| compound | space group | expt. | theory | bulk modulus [GPa] |
|---|---|---|---|---|
| rhombohedral Ni5Co5TiZr4Sc5As10 | R3m | - | r2SCAN meta-GGA | 145 |
| cubic barium bismuth tin oxide (Ba4Bi3SnO12) | Im-3m | - | r2SCAN meta-GGA | 130 |
| monoclinic ordered CdAs0.5P0.5 | P2_1/c | - | r2SCAN+rVV10 | 66 |
| trigonal magnesium vanadium oxide (Mg4VO5) | P-3m1 | - | r2SCAN+U | 168 |
| rhombohedral barium titanium vanadium oxide (BaTi4V6O24) | R-3 | - | r2SCAN+U | 41 |
| tetragonal intermetallic TiOsIr2 | P4/mmm | - | r2SCAN meta-GGA | 323 |
| cubic neodymium nitride (NdN) | Fm-3m | bulk modulus = 146 GPa (high-pressure powder X-ray diffraction) | r2SCAN meta-GGA | 147 |
| MgAl2Te4 | R-3m | - | r2SCAN+rVV10 | 29 |
| tetragonal sodium magnesium nitride (Na3MgN) | P4/nmm | - | r2SCAN meta-GGA | 18 |
| tetragonal Ni3DyCaP3O | P4/nmm | - | r2SCAN meta-GGA | 115 |
| zinc-blende lithium fluoride | F-43m | LiF (Fm-3m): bulk modulus = 66.51 GPa (298 K, isothermal) | r2SCAN+rVV10 | 60 |
| orthorhombic CoLiSiO4 | Imma | - | r2SCAN+U | 188 |
| hexagonal intermetallic NbNi2Zn | P6_3/mmc | - | r2SCAN meta-GGA | 193 |
| BaAl4 | I4/mmm | - | r2SCAN meta-GGA | 54 |
| orthorhombic lanthanum gallium oxide (La4Ga6O15) | Ima2 | - | r2SCAN meta-GGA | 130 |
| tetragonal ordered BeTe0.25Se0.75 | I-42m | - | r2SCAN+rVV10 | 75 |
| trigonal Sc3P2Te | P-3m1 | - | r2SCAN+rVV10 | 92 |
| orthorhombic zirconium tin oxide (ZrSn3O8) | Pmmm | - | r2SCAN meta-GGA | 208 |
| cubic intermetallic RuRh3Al4 | Im-3m | - | r2SCAN meta-GGA | 219 |
| rhombohedral strontium tin sulfide (Sr3SnS4) | R-3m | - | r2SCAN meta-GGA | 54 |
| orthorhombic zirconium aluminum carbide (Zr3AlC) | Cmcm | - | r2SCAN meta-GGA | 134 |
| cubic intermetallic TiFe3Co8Al4 | Pm-3m | - | r2SCAN meta-GGA | 198 |
| monoclinic titanium tungsten oxide (TiWO5) | P2_1/c | - | r2SCAN meta-GGA | 129 |
| monoclinic sodium nickel oxide (NaNi3O6) | C2/m | - | r2SCAN+U | 73 |
| L12 GaPt3 | Pm-3m | - | r2SCAN meta-GGA | 241 |
| monoclinic zirconium tritelluride (ZrTe3) | P2_1/m | - | r2SCAN+D4 | 29 |
| orthorhombic barium zinc bromide (BaZnBr4) | Pnna | - | r2SCAN meta-GGA | 21 |
| TiNiZn2 | F-43m | - | r2SCAN meta-GGA | 148 |
| Al2PS | P4/mmm | - | r2SCAN meta-GGA | 100 |
| orthorhombic intermetallic PtAl4 | Cmmm | - | r2SCAN meta-GGA | 116 |
| tetragonal calcium lanthanum indium telluride (Ca2LaInTe4) | I4/mmm | - | r2SCAN meta-GGA | 38 |
| tetragonal intermetallic TiV2Pt | P4_2/mmc | - | r2SCAN meta-GGA | 193 |